First-principles data

L11 PtCo [R-3m] by PBEsol => volume 13 Å3/atom [expt.: PtCo (P4/mmm): volume = 13.34 Å³/atom (diffraction)]
Mg2ZnGe [Cmcm] by SevenNet-0 (machine-learned potential) (remark: doubtful: it relaxed to a cell whose proportions differ from the given one's by over 8%) => volume 19 Å3/atom
Hf5ZrC2N4 [P-3m1] by PBE => volume 12 Å3/atom
GaInAsSb [P3m1], -0.75% (0001) biaxial strain by r²SCAN => volume 28 Å3/atom
Na$_6$CTe [P$\bar{6}$m2] by PBE => volume 26 Å3/atom
Na$_2$LiSbO$_4$ [P$\bar{6}$m2], +1% (0001) biaxial strain by PBEsol => volume 13 Å3/atom
Si$_2$CGe [I$\bar{4}$2d], +2% (001) biaxial strain by r²SCAN => volume 15 Å3/atom
TiMoS$_2$Se$_2$ [P3m1] by PBE+D3(BJ) => volume 19 Å3/atom
In$_2$NP [P3m1] by PET-OMAD-S (machine-learned potential) => volume 20 Å3/atom
MoReS4 [Cm], +1.2% uniaxial strain along [010] by PBE+D3(BJ) => volume 17 Å3/atom
ReMoO$_6$ [Cmmm] by PBE => volume 15 Å3/atom
galena (PbS) [Fm-3m] by optB88-vdW => volume 27 Å3/atom [expt.: volume = 26.06 Å³/atom (250 K, diffraction)]
Na$_3$OCl [Pm$\bar{3}$m], +1% (001) biaxial strain by PBE => volume 19 Å3/atom [expt.: unstrained Na3OCl (Pm-3m): volume = 18.18 Å³/atom (diffraction)]
Zr$_4$Ti$_2$NbN$_7$ [R$\bar{3}$m], +1% (0001) biaxial strain by PBE => volume 11 Å3/atom
Mg$_2$Hg$_3$STe$_4$ [Cm] by PET-MAD-S 1.6 (machine-learned potential) => volume 32 Å3/atom
In$_3$Cu$_5$O$_4$ [Pm], 8 GPa by PET-MAD-S 1.6 (machine-learned potential) => volume 13 Å3/atom
Fe$_3$IrPt$_3$Ni$_5$ [Pmmm] by MACE-MPA-0 (machine-learned potential) => volume 13 Å3/atom
kesterite-type Cu$_2$ZnGeSe$_4$, -2% uniaxial deformation along [110] by PBEsol => volume 21 Å3/atom [expt.: unstrained Cu2ZnGeSe4 (I-42m): volume = 21.73 Å³/atom (diffraction)]
BiIn$_3$SeTe$_5$ [Cm] by r²SCAN+D3(BJ)-ATM => volume 31 Å3/atom
Ta$_3$Co$_8$Al [C2/m] by EAM (force field) => volume 13 Å3/atom
NbMoCN [P3m1] by r²SCAN => volume 11 Å3/atom
InAlAsSb [Pmm2], +1.2% (001) biaxial strain by PBE => volume 30 Å3/atom
FePd [R-3m] by PBEsol => volume 13 Å3/atom
HfPtSe$_4$ [P2/m], +1% (100) biaxial strain by MACE-MPA-0+D3(BJ) (machine-learned potential) => volume 23 Å3/atom